Simulation summary

formula & space group & case & functional & remark & result & experimental value \\
\hline
indium antimonide & - & - & GGA-PBE & doubtful & Vickers hardness (empirical estimate) 2.745 GPa; longitudinal speed of sound in a polycrystal 3.365 km/s; transverse speed of sound in a polycrystal 1.839 km/s; elastic Debye temperature 184.0 K & Knoop hardness 223 kgf/mm² (zincblende, 300 K), longitudinal speed of sound 3.8 km/s, transverse speed of sound 1.91 km/s (293 K), Debye temperature 202 K \\
Fe₅La & P6/mmm & - & GGA-PBEsol & - & volume 14.3 Å³/atom & - \\
aluminum nitride & - & under biaxial strain of +0.75% in the (0001) plane & HSE06@PBE & - & calculated band gap 5.23 eV & unstrained AlN (adamantine, P63mc): band gap 6.2 eV (300 K) \\
ZrMoS4 & P-6m2 & -1.5% uniaxial strain along [11-20] & r²SCAN & doubtful & density of states within about 0.2 eV of the Fermi level 0.123 states/eV per atom & - \\
CdHg₂S₃ & Cm & under biaxial strain of -3% in the (100) plane & GGA-PBEsol & - & volume 24.5 Å³/atom & - \\
Al₂InN₃ & Cmc2₁ & under biaxial strain of +3% in the (001) plane & GGA-PBE & - & lattice constant a 10.13 Å; lattice constant b 5.825 Å; lattice constant c 5.152 Å; density 4.606 g/cm³; mean distance to the nearest neighbour 1.975 Å; shortest distance from N to its first shell of neighbours 1.920 Å & - \\
3R-silver indium oxide & - & under biaxial strain of -1% in the (0001) plane & PET-MAD-S 1.6 (machine-learned potential) & - & volume 14.5 Å³/atom & unstrained AgInO2 (R-3m): volume 14.63 Å³/atom (diffraction) \\
GeSSe & P3m1 & - & PET-MAD-S 1.6+D3(BJ) (machine-learned potential) & - & elastic constant C44 8.67 GPa & - \\
trigonal kalsilite (AlKO₄Si) & - & under biaxial strain of -2% in the (0001) plane & GGA-PBEsol & - & volume 14.0 Å³/atom & unstrained AlKO4Si (P31c): volume 14.32 Å³/atom (diffraction) \\
CuRuTaTi & F4̄3m & - & optB88-vdW & - & density of states within about 0.2 eV of the Fermi level 0.825 states/eV per atom; mean Fermi velocity 2.663 10⁵ m/s & - \\
Mn2AsBr & P3m1 & at 3 GPa & HSE & - & net magnetic moment 0.00 μB/atom & - \\
Cu₅Pt & Cmmm & - & GGA-PBEsol & - & density of states within about 0.2 eV of the Fermi level 0.317 states/eV per atom & - \\
spinel MgNi₂O₄ & - & NM calculation & r²SCAN & doubtful & density of states within about 0.4 eV of the Fermi level 0.895 states/eV per atom & - \\
AlMgNaO₃ & C2/c & - & GGA-PBE & - & calculated band gap 2.65 eV & - \\
AlBGaN₃ & P3m1 & - & GW (G0W0@PBEsol) & - & calculated band gap 4.18 eV & - \\
orthorhombic perovskite barium titanate & - & +1.5% [001] uniaxial strain & r²SCAN & - & calculated band gap 2.77 eV & BaTiO3 (perovskite): band gap 3.2 eV (approximate, undoped) \\
MoW₆ & Fmmm & +2% biaxial strain parallel to (010), zero out-of-plane strain & EAM (force field) & - & energy relative to the unstrained cell 26.53 meV/atom; mean in-plane stress, positive in tension 12.71 GPa & - \\
InSe & - & sheet, -2% biaxial strain in its plane & GGA-PBE & - & ionization energy 6.05 eV & - \\
CoFe₂Ni & Pmm2 & - & SevenNet-0 (machine-learned potential) & - & formation energy -0.05 eV/atom & - \\
gallium antimonide & - & +0.75% [110] uniaxial strain & DFT-LDA & - & energy relative to the unstrained cell 0.427 meV/atom; uniaxial stress, positive in tension 0.648 GPa & - \\
GdIr₄Mg & F4̄3m & - & GGA-PBEsol & - & volume 17.0 Å³/atom & - \\
La2ZnSnO6 & R-3 & - & MACE-MPA-0 (machine-learned potential) & - & volume 13.4 Å³/atom & - \\
antiperovskite Co₃NZn & - & - & GGA-PBE & - & density of states within about 0.2 eV of the Fermi level 0.860 states/eV per atom; spin polarisation near the Fermi level -32.95 %; largest spin moment on one atom 0.982 μB & - \\
Fe₃Li₃O₈Te & R3̄m & +0.8% [0001] uniaxial strain & r2SCAN+rVV10 & - & largest spin moment on one atom 3.835 μB & - \\
CuPt-ordered In₀.₅Ga₀.₅Sb & R3m & +2.4% biaxial strain parallel to (0001), zero out-of-plane strain & PET-OMat-S (machine-learned potential) & - & lowest optical phonon at the zone centre (negative if imaginary) 32.96 cm⁻¹ & - \\
CsCu4Se3 & P4/mmm & - & DFT-LDA & - & density 6.654 g/cm³; mean distance to the nearest neighbour 2.534 Å; lattice constant a 3.933 Å; lattice constant c 10.07 Å; mean distance from the Cu site to its 8 nearest neighbours 2.608 Å & a = 4.09, c = 10.07 Å \\
ordered CuIn₀.₂₅Ga₀.₇₅O₂ & P3̄m1 & - & GGA-PBE & doubtful & hole mass (harmonic mean over directions) 3.362 m_e & - \\
GeInSbTe₄ & I4̄m2 & - & r²SCAN & doubtful: it includes the strain energy of another functional's geometry & formation energy -0.07 eV/atom & - \\
AlAs₂Ga₂Sb & P3m1 & - & PET-MAD-S 1.6 (machine-learned potential) & without LO-TO splitting & highest zone-center phonon frequency 335 cm-1 & - \\
ordered MoS₀.₅Se₁.₅ & P3̄m1 & under biaxial strain of +0.75% in the (0001) plane & PBE+D3(BJ) & - & mean electron effective mass 0.62 m_e & - \\
Ni₃PbS₂Sn & R3̄m & under biaxial strain of -1.2% in the (0001) plane & SevenNet-l3i5 (machine-learned potential) & - & energy relative to the unstrained cell 0.999 meV/atom; mean in-plane stress, positive in tension -0.753 GPa & - \\
TiV & R-3m & - & GGA-PBE & - & formation energy 0.19 eV/atom & - \\